First-principles data

DFT (PBEsol) gives ScAlIn2O6 (R3) (under biaxial strain of +2.4% in the (10-10) plane, other dimensions fixed) a computed E_gap of 2.31 eV.

PBE0 predicts that Mg2TiO4 (Fd-3m) (on the lattice of Mg2SiO4) has a computed E_gap of 7.28 eV.

hybrid DFT (HSE06) predicts that a 2D sheet of Zn3GeSSe2Te has a computed E_gap of 2.08 eV.

HSE06@PBE predicts that 2H-tungsten ditelluride (-0.75% [1-100] uniaxial strain) has a computed E_gap of 1.17 eV. When WTe2 (1T' monolayer, Pmn21) is measured, the band gap is 0.06 eV (monolayer, film, doped, ARPES).